r2SCAN meta-GGA predicts that Li2Cu3Al in P63/mmc has a bulk modulus B0 of 77 GPa. r2SCAN meta-GGA gives LaY2Mg in R-3m a bulk modulus B0 of 34 GPa. r²SCAN+rVV10 gives Ca2AsI in R-3m a bulk modulus B0 of 36 GPa. r²SCAN+rVV10 predicts that LiGa6Si in Imma has a bulk modulus B0 of 58 GPa. r²SCAN+rVV10 predicts that BaCu2GeSe4 in P3_121 has a bulk modulus B0 of 54 GPa. r2SCAN meta-GGA predicts that Y2HfN3 in Immm has a bulk modulus B0 of 203 GPa. r2SCAN meta-GGA predicts that tantalum disilicide (TaSi2) in Fddd has a bulk modulus B0 of 175 GPa. In experiments on TaSi2 (P6422), the bulk modulus is 192.5 GPa (295 K, resonant ultrasound spectroscopy). r²SCAN+rVV10 gives In4Te2S in Pnnm a bulk modulus B0 of 34 GPa. r²SCAN+rVV10 predicts that Na4TeI2 in I4/mmm has a bulk modulus B0 of 15 GPa. r2SCAN meta-GGA predicts that TiMoRe2 in I4/mmm has a bulk modulus B0 of 289 GPa. r2SCAN meta-GGA predicts that BaRe2O8 in I-4 has a bulk modulus B0 of 24 GPa. r2SCAN meta-GGA predicts that FeNi8 in I4/mmm has a bulk modulus B0 of 219 GPa. r2SCAN meta-GGA predicts that ScRh(BO3)2 in R-3 has a bulk modulus B0 of 199 GPa. r²SCAN+rVV10 predicts that SrPb2O in I4/mmm has a bulk modulus B0 of 57 GPa. r²SCAN+rVV10 gives KGaBiSb2As in Pnma a bulk modulus B0 of 29 GPa. r²SCAN+rVV10 predicts that InAl3As4 in P-43m has a bulk modulus B0 of 73 GPa. r²SCAN+U gives Fe5O6 in Cmc21 a bulk modulus B0 of 179 GPa. r2SCAN meta-GGA predicts that Hf3CS2 in P63/mmc has a bulk modulus B0 of 175 GPa. r²SCAN+rVV10 gives TaIrSn in F-43m a bulk modulus B0 of 203 GPa. r2SCAN meta-GGA predicts that Li2In2AlGe2As in Cmc21 has a bulk modulus B0 of 53 GPa. r²SCAN+rVV10 predicts that AgHg2AlTe4 in I-42m has a bulk modulus B0 of 46 GPa. r²SCAN+rVV10 gives ZrRhCuSn in F-43m a bulk modulus B0 of 167 GPa. r2SCAN meta-GGA gives CdZnSb4 in P2_12_12_1 a bulk modulus B0 of 41 GPa. r²SCAN+U gives FeIrO2 in R-3m a bulk modulus B0 of 222 GPa.